- CdHg₃Te₄ in P4̄3m, As_Te center, dopant: As, 12.5%: DFT (PBE) lattice constant a 6.579 Å, mean distance from the doped site to its 4 nearest neighbours 2.629 Å, change in volume per atom -3.107 %
- Bi₃SbTe₆ in R3m: r2SCAN+D3(BJ) lattice constant a 4.365 Å, lattice constant c 62.55 Å
- PdPt₃S₃Te in Pm, Fe_Pt center (next to 2 S and 2 Te), dopant: Fe, 8.33%: DFT (PBEsol) lattice constant a 6.276 Å, lattice constant b 3.545 Å, lattice constant c 7.104 Å, mean distance from the doped site to its 4 nearest neighbours 2.413 Å, change in volume per atom -1.866 %
- zinc-blende CdTe, In_Cd center, 1/16 substitution: r2SCAN meta-GGA lattice constant a 6.585 Å, mean distance from the doped site to its 4 nearest neighbours 2.956 Å, change in volume per atom 1.258 %
- GaAs in I4̄m2, Si_Ga center, 3.7% Si-doped, under -2% (001) epitaxial strain: DFT (PBE) lattice constant a 3.997 Å, lattice constant c 5.886 Å, mean distance from the doped site to its 4 nearest neighbours 2.423 Å, change in volume per atom 0.308 %
- BaCu₂PAs in I4mm: DFT (PBEsol) lattice constant a 4.085 Å, lattice constant c 11.57 Å
- Na₂ReI₆, two-dimensional crystal: DFT (PBEsol) lattice constant a 7.576 Å, mean distance to the nearest neighbour 2.821 Å, height between the outermost atoms 3.240 Å, mean distance from I to its nearest neighbour 2.726 Å
- Co₂NiSi₆ in C2/m, Cu_Ni center, 1/4 substitution: DFT (PBE) lattice constant a 5.396 Å, lattice constant b 5.384 Å, lattice constant c 8.509 Å, mean distance from the doped site to its 8 nearest neighbours 2.397 Å, change in volume per atom 0.689 %
- CaB₆ in Pm3̄m, C_B center, dopant: C, 2.08%: r2SCAN meta-GGA lattice constant a 4.127 Å, mean distance from the doped site to its 5 nearest neighbours 1.669 Å, change in volume per atom -0.948 %
- HfRuP in P31m: r2SCAN meta-GGA lattice constant a 6.395 Å, lattice constant c 3.771 Å
- TiSnO4 in Cmmm, V substituting for Ti, 1 in 4: DFT (PBEsol) lattice constant a 6.599 Å, lattice constant b 6.625 Å, lattice constant c 3.076 Å, mean distance from the doped site to its 6 nearest neighbours 1.944 Å, change in volume per atom -0.709 %
- half-Heusler TiCoSb in F-43m: r2SCAN meta-GGA lattice constant a 5.854 Å, density 7.567 g/cm³, mean distance to the nearest neighbour 2.535 Å, mean distance from Co to its 8 nearest neighbours 2.535 Å; vs lab value: a = 5.882 Å (half-Heusler, MgAgAs type, ceramic, 300 K, X-ray powder diffraction with Ge standard)
- body-centered cubic Rb, K on a lattice site, 1 of 32 replaced: r2SCAN meta-GGA lattice constant a 5.740 Å, mean distance from the doped site to its 8 nearest neighbours 4.916 Å, change in volume per atom -0.316 %
- SrAg₄AsSb in R3m: DFT (PBEsol) lattice constant a 4.594 Å, lattice constant c 24.48 Å
- ZrTiCSe in R3m, P_Se center, 1/7 substitution: DFT (PBEsol) lattice constant a 3.348 Å, lattice constant c 18.02 Å, mean distance from the doped site to its 6 nearest neighbours 2.635 Å, change in volume per atom -0.947 %
- Pd6GeSi2 in P3: DFT (PBE) lattice constant a 6.621 Å, lattice constant c 3.503 Å